{"formula": "C8H16N2O8S2", "sg": "P-1", "case": "at 6 GPa", "xc": "MS0", "computed energy gap [eV]": 3.5}
{"formula": "Sc2CI2", "sg": "P-3m1", "case": "-1.5% biaxial strain in the (0001) plane", "xc": "HSE06+D3", "computed direct band gap [eV]": 1.879, "strain energy [meV/atom]": 6.403, "average of the two in-plane principal stresses (tension taken as positive) [GPa]": -3.078}
{"formula": "NbRuFeIn", "sg": "F-43m", "case": "+3% biaxial strain in the (001) plane", "xc": "r2SCAN meta-GGA", "average DOS within approximately ±0.2 eV of the Fermi level [states/eV per atom]": 0.180, "mean magnitude of the group velocity on the Fermi surface [10⁵ m/s]": 1.479, "strain energy [meV/atom]": 30.30, "average of the two in-plane principal stresses (tension taken as positive) [GPa]": 10.40}
{"formula": "K4Na2SbBi", "sg": "P-6m2", "xc": "DFT (PBEsol)", "Hill shear modulus [GPa]": 9.66, "Young's modulus E in the Hill approximation [GPa]": 23.77, "elastic stiffness coefficient c11 [GPa]": 31.18, "elastic stiffness coefficient c12 [GPa]": 9.33, "elastic stiffness coefficient c13 [GPa]": 6.19}
{"formula": "Cr6GaGe", "sg": "Pm-3", "case": "-1.2% biaxial strain in the (001) plane", "xc": "r2SCAN meta-GGA", "volume per atom [Å^3/atom]": 12}
{"formula": "Fe2GeSbZr2", "sg": "#122", "case": "spins alternating (001) planes", "xc": "LAK", "total magnetic moment per atom [μ_B/atom]": 0.0}
{"formula": "Al7Cu2Pt5", "sg": "#65", "xc": "PET-OMat-S (machine-learned potential)", "lowest optical phonon frequency at Γ (imaginary shown as negative) [cm-1]": 26.12}
{"formula": "Ni2S2ClI", "sg": "Pmm2", "xc": "HSE06 hybrid DFT", "computed energy gap [eV]": 0.0}
{"formula": "SrCoNi4", "sg": "P-6m2", "case": "on the lattice of SrPtNi4", "xc": "PBEsol+DMFT", "maximum dynamically screened moment of a d shell in the paramagnetic state [Bohr magnetons]": 1.628, "maximum equal-time d-shell moment [Bohr magnetons]": 1.833}
{"formula": "CaS5Sr4", "sg": "#139", "xc": "PET-OMat-S (machine-learned potential)", "formation enthalpy [eV atom⁻¹]": -2.1}
{"formula": "CrRh4", "sg": "I4/m", "xc": "EV93", "average DOS within approximately ±0.2 eV of the Fermi level [states/eV per atom]": 1.052, "electron spin polarization in an energy window around E_F [%]": 23.31, "maximum spin magnetic moment on a single atom [Bohr magnetons]": 2.349}
{"formula": "Hf3NiPt2Si3", "sg": "#44", "xc": "PET-OMat-S (machine-learned potential)", "bulk modulus B_0 [GPa]": 142}
{"formula": "Fe2PdAl2B2", "sg": "Cmmm", "case": "-2.4% biaxial strain in the (001) plane, other dimensions held", "xc": "HSE06 hybrid DFT", "computed energy gap [eV]": 0.0}
{"formula": "B2Ba2CoO6", "sg": "#166", "xc": "DFT (PBEsol)", "electron spin polarization in an energy window around E_F [%]": -99.84, "maximum spin magnetic moment on a single atom [Bohr magnetons]": 2.574}
{"formula": "InS", "sg": "F-43m", "case": "at 1.5 GPa", "xc": "DFT (PBEsol)", "volume per atom [Å^3/atom]": 29, "measured": "InS (Pnnm) at ambient pressure: volume 23.29 Å³/atom (diffraction)"}
{"formula": "CsZnP", "sg": "P-6m2", "case": "-2.4% uniaxial strain along [1-100], other dimensions held", "xc": "PBEsol+D3(BJ)", "m_e* [m_e]": 0.33}
{"formula": "Ag3AsO3", "sg": "#161", "case": "-0.75% biaxial strain in the (0001) plane", "xc": "r2SCAN meta-GGA", "m_e* [m_e]": 0.96}
{"formula": "Cu8GeSn", "sg": "#89", "case": "-0.5% uniaxial strain along [110]", "xc": "HSE06 hybrid DFT", "volume per atom [Å^3/atom]": 14}
{"formula": "C26H10F2N4S2", "sg": "P-1", "xc": "rVV10", "volume per atom [Å^3/atom]": 11, "measured": "volume 11.63 Å³/atom (298 K, diffraction)"}
{"formula": "KLaO6Ta2", "sg": "#225", "xc": "r2SCAN meta-GGA", "computed energy gap [eV]": 0.0}
{"formula": "Cu4Ni3Ru", "sg": "#35", "xc": "DFT (PBEsol)", "remark": "without LO-TO splitting", "highest Γ-point phonon frequency [cm-1]": 297}
{"formula": "AgCo7", "sg": "#187", "case": "+2.4% uniaxial strain along [11-20]", "xc": "EAM (force field)", "strain energy [meV/atom]": 2.346, "uniaxial stress (+ tensile, − compressive) [GPa]": 2.477}
{"formula": "NiSi2V2", "sg": "#127", "xc": "DFT (PBEsol)", "formation enthalpy [eV atom⁻¹]": -0.5}
{"formula": "P2TaTi3", "sg": "#107", "xc": "PET-OMat-S (machine-learned potential)", "bulk modulus B_0 [GPa]": 170}
{"formula": "C3H9Br2IS", "sg": "#15", "xc": "DFT (PBEsol)", "remark": "without LO-TO splitting", "highest Γ-point phonon frequency [cm-1]": 3070}
{"formula": "Pb2Sn2Se3Te", "sg": "P4mm", "xc": "r2SCAN meta-GGA", "computed energy gap [eV]": 0.6}
{"formula": "Bi3La5", "sg": "#193", "xc": "DFT (PBEsol)", "mass per unit volume [g/cc]": 8.312, "mean nearest-neighbour distance [angstrom]": 3.267, "lattice parameter along the a axis [angstrom]": 9.602, "cell length c [angstrom]": 6.613, "Bi-site bond length averaged over the 9 nearest neighbours [angstrom]": 3.411}
{"formula": "BiCeTe", "sg": "#129", "xc": "r²SCAN+SOC", "remark": "doubtful: the cells may be in different spin or electronic states, so their differences needn't come from the stated change", "average DOS within approximately ±0.2 eV of the Fermi level [states/eV per atom]": 1.647, "maximum spin magnetic moment on a single atom [Bohr magnetons]": 0.864, "largest single-atom μ_orb (magnitude) [Bohr magnetons]": 0.359}
{"formula": "B3Cr2", "sg": "#63", "case": "+1% uniaxial strain along [010]", "xc": "LAK", "average DOS within approximately ±0.2 eV of the Fermi level [states/eV per atom]": 0.529}
{"formula": "Sr2Ag2PtO2Se2", "sg": "I4/mmm", "xc": "HSE06 hybrid DFT", "formation enthalpy [eV atom⁻¹]": -1.3}
{"formula": "CoMnRhTa", "sg": "#119", "xc": "PET-OMat-S (machine-learned potential)", "remark": "doubtful: it relaxed to a cell whose proportions differ from the given one's by over 8%", "volume per atom [Å^3/atom]": 14}
{"formula": "AuTa4", "sg": "#87", "xc": "r2SCAN meta-GGA", "mass per unit volume [g/cc]": 17.13, "mean nearest-neighbour distance [angstrom]": 2.833, "lattice parameter along the a axis [angstrom]": 7.153, "cell length c [angstrom]": 3.490, "Au-site bond length averaged over the 14 nearest neighbours [angstrom]": 3.058}